{"formula": "SmAg2Zn", "sg": "No. 166", "xc": "PBEsol", "formation enthalpy [eV per atom]": -0.19}
{"formula": "Ag2SnSbTe4", "sg": "No. 10", "xc": "rMS-RPBEl", "remark": "doubtful: it includes the strain energy of another functional's geometry", "formation enthalpy [eV per atom]": -0.13}
{"formula": "HfNb2P", "sg": "No. 63", "case": "at a pressure of 15 GPa", "xc": "MACE-MPA-0 (machine-learned potential)", "average volume per atom [A^3/atom]": 16.2}
{"formula": "CdSiAs2", "sg": "No. 31", "xc": "r2SCAN", "DOS within ~0.4 eV of E_F [states/eV per atom]": 0.108}
{"formula": "SrLuCuS2Se", "sg": "No. 63", "xc": "PBEsol", "m_h* (harmonic average over directions) [m_e]": 0.503}
{"formula": "layered perovskite Sr2TiO4", "case": "+1.5% biaxial strain parallel to (001)", "xc": "vdW-DF-cx", "average volume per atom [A^3/atom]": 13.8, "lab value": "unstrained Sr2TiO4 (I4/mmm): volume 13.58 Å³/atom (diffraction)"}
{"formula": "Zr3Ir", "sg": "No. 223", "case": "keeping the Nb3Ir lattice", "xc": "PBEsol", "DOS within ~0.2 eV of E_F [states/eV per atom]": 0.959}
{"formula": "BaNiF6", "sg": "No. 166", "case": "+4.5% biaxial strain parallel to (0001)", "xc": "r2SCAN-L", "theoretical minimum vertical band gap [eV]": 1.773}
{"formula": "KNiGaF6", "sg": "No. 149", "xc": "HSE06", "strong optical absorption onset E_onset at 10 μm⁻¹ [eV]": 9.311, "spectral reflectance at 589 nm [%]": 2.296, "index of refraction at 589 nm": 1.357, "imaginary refractive index (589 nm)": 0.000, "index of refraction at 193 nm": 1.417, "imaginary refractive index (193 nm)": 0.000}
{"formula": "CrRh2", "sg": "No. 139", "xc": "HSE06", "elastic constant C13 [GPa]": 181.5, "elastic constant C33 [GPa]": 472.5, "elastic constant C44 [GPa]": 164.7, "ν (Hill average)": 0.281, "polycrystalline P-wave velocity [km/s]": 6.601, "transverse elastic wave velocity in the polycrystal [km/s]": 3.646}
{"formula": "Hf3Zr3GeSi2", "sg": "No. 189", "xc": "PBEsol", "elastic constant C33 [GPa]": 193.2, "elastic constant C44 [GPa]": 90.73, "ν (Hill average)": 0.272, "polycrystalline P-wave velocity [km/s]": 5.121, "transverse elastic wave velocity in the polycrystal [km/s]": 2.868, "elastic-constant Debye temperature T_D [K]": 355.6}
{"formula": "Cs2RbRuF6", "sg": "No. 87", "xc": "v2-sregTM", "net magnetic moment μ [μ_B/atom]": 0.10}
{"formula": "C4H8I4Sn", "sg": "No. 114", "case": "at a pressure of 6 GPa", "xc": "HSE06+D3(BJ)", "average volume per atom [A^3/atom]": 14.3, "lab value": "C4H8I4Sn (P-421c) at ambient pressure: volume 19.25 Å³/atom (298 K, diffraction)"}
{"formula": "Ba2CaOsO6", "sg": "I4/m", "xc": "PBEsol+SOC", "remark": "not the ground state; doubtful: the run may have ended in a false, metastable or unconverged electronic or spin state", "net magnetic moment μ [μ_B/atom]": 0.08}
{"formula": "ThRhAs", "sg": "No. 111", "xc": "PBEsol", "formation enthalpy [eV per atom]": -0.64}
{"formula": "La2Zr2O7", "sg": "No. 227", "case": "-2% biaxial strain parallel to (001)", "xc": "r2SCAN", "electron effective mass [m_e]": 1.03}
{"formula": "KNp2Te6", "sg": "No. 71", "case": "+1% biaxial strain parallel to (001)", "xc": "r2SCAN+SOC", "DOS within ~0.2 eV of E_F [states/eV per atom]": 0.583, "magnitude of the largest atomic orbital magnetic moment [Bohr magnetons]": 1.468}
{"formula": "Ti5WZn2", "sg": "No. 139", "xc": "MS-B86bl", "average volume per atom [A^3/atom]": 16.0}
{"formula": "RbScO2", "sg": "No. 166", "xc": "optB88-vdW", "average volume per atom [A^3/atom]": 14.8, "lab value": "RbScO2 (P63/mmc): volume 14.63 Å³/atom (diffraction)"}
{"formula": "Zr4TiC4", "sg": "I4/m", "xc": "r2SCAN", "DOS within ~0.2 eV of E_F [states/eV per atom]": 0.284}
{"formula": "HfTiZr2O2", "sg": "No. 1", "case": "at a pressure of 6 GPa", "xc": "PBEsol", "DOS within ~0.4 eV of E_F [states/eV per atom]": 0.395}
{"formula": "Ti2ZrCo3", "sg": "No. 123", "case": "keeping the Hf2ZrCo3 lattice", "xc": "N12", "remark": "doubtful", "net magnetic moment μ [μ_B/atom]": 0.34}
{"formula": "ScSbS", "sg": "No. 129", "xc": "PBEsol", "average volume per atom [A^3/atom]": 21.1}
{"formula": "Bi4STe5", "sg": "No. 8", "case": "[010], [001] shear strain component = +2.25%", "xc": "rev-vdW-DF2", "remark": "doubtful: the gap is so narrow that the bands may be inverted", "m_h* (harmonic average over directions) [m_e]": 0.123}
{"formula": "B4N3As", "sg": "No. 38", "xc": "r2SCAN", "average volume per atom [A^3/atom]": 7.8}
{"formula": "Nb2RhCo3", "sg": "No. 166", "xc": "mBEEF", "remark": "doubtful: the average over energy may be far from the value at the Fermi level itself, and can even change the other way", "DOS within ~0.2 eV of E_F [states/eV per atom]": 1.452}
{"formula": "Ni3Si", "sg": "Fm-3m", "xc": "SCAN+rVV10", "DOS within ~0.2 eV of E_F [states/eV per atom]": 0.631, "avg. Fermi velocity v_F [10⁵ m/s]": 4.761}
{"formula": "Ca4Ni4Al", "sg": "No. 12", "case": "+1.5% biaxial strain parallel to (010)", "xc": "SevenNet-0 (machine-learned potential)", "average volume per atom [A^3/atom]": 21.0}
{"formula": "Fe5PtCoNi3", "sg": "No. 99", "case": "-1.6% biaxial strain parallel to (001)", "xc": "MACE-MPA-0 (machine-learned potential)", "energy difference ΔE with respect to the unstrained lattice [meV atom⁻¹]": 3.308, "mean in-plane stress σ_∥ (positive = tensile) [GPa]": -2.859}
{"formula": "PdS6Br2", "sg": "P-1", "case": "+1% uniaxial strain along [001]", "xc": "rev-vdW-DF2", "average volume per atom [A^3/atom]": 23.5}
{"formula": "Ga4SiC4", "sg": "No. 186", "xc": "PBEsol", "electron effective mass [m_e]": 0.29}
{"formula": "tetragonal CaTiO3", "sg": "I4/mcm", "case": "+1.6% uniaxial strain along [100]", "xc": "HSE06", "c lattice constant [angstrom]": 7.725, "calculated density [g/cm^3]": 4.016, "mean distance to the closest neighbouring atom [angstrom]": 2.040, "shortest Ca–X distance (X in the first shell) [angstrom]": 2.442, "longest Ca bond length in the first coordination shell [angstrom]": 2.724, "average strain perpendicular to the loading direction [%]": -0.362, "lab value": "unstrained CaTiO3 (perovskite, Pnma): density 4 g/cm³ (approximate); unstrained CaTiO3 (tetragonal, I4/mcm): a = 5.498, c = 7.783 Å (high-temperature phase, between 1498 and 1634 K)"}